Cu4GeS4 (P21/c) by r²SCAN → volume 17 Å³ per atom
rock-salt SrTe (Fm3̄m, No. 225) by HSE06 → volume 38 Å³ per atom
Tb₂SeS₂ (Pnma, No. 62) by HSEsol → volume 22 Å³ per atom
YFe₄Al₈ (I4/mmm, No. 139) by r²SCAN → volume 15 Å³ per atom
SmCrB₄ (Pbam, No. 55), spin-restricted by r²SCAN → volume 10 Å³ per atom
PbSbO₂I (I4mm, No. 107) by HSE06+D3 → volume 20 Å³ per atom
AcPt3 (Pm-3m) by r²SCAN → volume 20 Å³ per atom
Bi₄P₃S (Pm, No. 6) by r2SCAN+rVV10 → volume 25 Å³ per atom
NdNiSi3 (Cmmm) by r²SCAN → volume 17 Å³ per atom
ZnGaON (Pca2₁, No. 29) by HSE06 → volume 12 Å³ per atom
KCu2H3P2O8F2 (C2/m) by r2SCAN+U+rVV10 → volume 11 Å³ per atom
GaSiO₃ (C2/c, No. 15) by r2SCAN+rVV10 → volume 11 Å³ per atom
CdCN₂ (R3̄m, No. 166) by r²SCAN → volume 13 Å³ per atom; vs lab value: volume = 13.10 Å³/atom (diffraction)
Pd₄Al (P2₁3, No. 198) by r²SCAN → volume 15 Å³ per atom
Sc₂TeS₂ (P3̄m1, No. 164) by HSE06+D3 → volume 22 Å³ per atom
Zr₅As₂Te₄ (R3̄m, No. 166) by r2SCAN+rVV10 → volume 24 Å³ per atom
rocksaline MgMoN₂ by r²SCAN → volume 10 Å³ per atom; vs lab value: volume = 9.68 Å³/atom (298 K, diffraction)
Ni₆GaAs (Fm3̄m, No. 225) by r²SCAN → volume 11 Å³ per atom
β-Ga2Se3 (Cc) by r²SCAN → volume 25 Å³ per atom; vs lab value: volume = 24.56 Å³/atom (diffraction)
YOs₂Si₂ (I4/mmm, No. 139) by r²SCAN → volume 17 Å³ per atom
Sc₂SbI₂ (R3̄m, No. 166) by r2SCAN+D4 → volume 31 Å³ per atom
Ba3V4O13 (C2/c) by HSE06 → volume 17 Å³ per atom; vs lab value: volume = 16.68 Å³/atom (diffraction)
Al₂SbP (I4̄2d, No. 122) by HSEsol → volume 24 Å³ per atom
Ge₂Te₃ (C2/m, No. 12) by rev-vdW-DF2 → volume 34 Å³ per atom